DFT results

[DFT (r2SCAN)] trigonal CaTi(BO3)2 in P-31c, No. 163: cell volume per atom = 11 Å^3/atom
[DFT (r2SCAN)] tetragonal Nb4NiP in P4/mcc, No. 124: cell volume per atom = 16 Å^3/atom
[vdW-DF3-opt2] orthorhombic germanium(II) oxide in Pca21, No. 29: cell volume per atom = 16 Å^3/atom
[r2SCAN+rVV10] monoclinic Cs3AlTe3 in P21/c, No. 14: cell volume per atom = 44 Å^3/atom [experimental value: volume 44.95 Å³/atom (293 K, diffraction)]
[DFT (r2SCAN)] cubic ThNiSb in F-43m, No. 216: cell volume per atom = 23 Å^3/atom
[DFT (r2SCAN)] monoclinic Ba2ZnPN in P21/m, No. 11: cell volume per atom = 25 Å^3/atom
[DFT (r2SCAN)] orthorhombic Y2Co2Ga in Immm, No. 71, treated as non-magnetic: cell volume per atom = 18 Å^3/atom
[DFT (r2SCAN)] BaLa2PdO5 in P4/mbm: cell volume per atom = 16 Å^3/atom
[DFT (r2SCAN)] Ba3CaTb8Pd4O20 in Fdd2: cell volume per atom = 14 Å^3/atom
[DFT-PBE] CrB-type VB in Cmcm: cell volume per atom = 9 Å^3/atom [experimental value: volume 9.16 Å³/atom (295 K, diffraction)]
[DFT (r2SCAN)] cubic BeRh2O4 in Fd-3m, No. 227: cell volume per atom = 10 Å^3/atom
[r2SCAN+rVV10] ScOI in P4/nmm: cell volume per atom = 21 Å^3/atom